compound; space group; case; method; remark; result; observed
HgB4O7; No. 63; -; HSE06; -; theoretical E_gap 4.8 eV; -
AlNaS2; No. 164; -; HSE06; -; E_f -1.3 eV per atom; -
CoMn2N; No. 187; -; SevenNet-0 (machine-learned potential); -; E_f -0.1 eV per atom; -
beta-V2O5; P21/m; +1% biaxial strain in the (001) plane; HSE06+D3(BJ); -; theoretical E_gap 2.8 eV; unstrained V2O5 (orthorhombic, Pmmn): band gap 2.24 eV (semiconducting state, below transition temperature)
CdHgSTe; No. 160; -1% isotropic strain within the (0001) plane; r²SCAN; -; (0001) out-of-plane strain 0.854 %; -
Au6CrHf; No. 123; -; r²SCAN; not the ground state; "density of states N(E) averaged over approximately E_F ± 0.2 eV 0.547 states/eV per atom; electron spin polarization in an energy window around E_F 0.97 %; maximum local spin moment 4.066 μ_B"; -
Au6PtMg; No. 139; -; EAM (force field); -; "elastic tensor component C44 47.74 GPa; ν_VRH 0.418; v_L (polycrystal) 3.277 km s⁻¹; transverse elastic wave velocity in the polycrystal 1.232 km s⁻¹; θ_D from elastic constants 161.8 K"; -
WSe2; No. 166; -; r²SCAN+rVV10; -; V/N 21 Å³ per atom; WSe2 (P63/mmc): volume 20.26 Å³/atom (diffraction)
AuW3; No. 223; uniaxial strain ε = -1.6% along [111]; HISS; -; V/N 16 Å³ per atom; -
Pd3Pt4Mn; No. 139; -; PBEsol; -; V/N 15 Å³ per atom; -
K2UBr6; Fm-3m; -; LDA+U; -; maximum local spin moment 2.103 μ_B; -
Al3Np; No. 221; -; r²SCAN; -; E_f -0.3 eV per atom; -
C12H8O2S; No. 15; -; HSE06+D3; -; "distance from oxygen to the closest atom in its first coordination shell 1.434 Å; d_max from O to its first coordination shell 1.434 Å"; -
Sn4CdZnO6; No. 6; -; r²SCAN; -; "crystal density 5.735 g/cm³; ⟨d_NN⟩ 2.090 Å; lattice parameter a 5.755 Å; b-axis length 4.063 Å; c-axis lattice parameter 9.275 Å; cell angle beta (conventional cell) 91.83 degrees"; -
MoCs2I3Br3; No. 164; -; rMGGAC; -; net spin moment 0.2 μ_B/atom; -
Zn7Hf; No. 225; -; HSE06; -; V/N 16 Å³ per atom; -